[MACE-MPA-0 (machine-learned potential)] In4NP3 (P-43m), +0.8% biaxial strain in the (001) plane: average volume per atom = 24 Å³/atom
[PET-OMAD-S (machine-learned potential)] Ga3O7P (R3m), +1% biaxial strain in the (0001) plane: average volume per atom = 11 Å³/atom [experimental value: unstrained Ga3O7P (R3m): volume 10.98 Å³/atom (293 K, diffraction)]
[GFN1-xTB (tight binding)] Al3GaAs4 (P-43m): average volume per atom = 22 Å³/atom
[MACE-MPA-0 (machine-learned potential)] Eu3O12Sb5 (I-43m): average volume per atom = 17 Å³/atom [experimental value: volume 16.80 Å³/atom (diffraction)]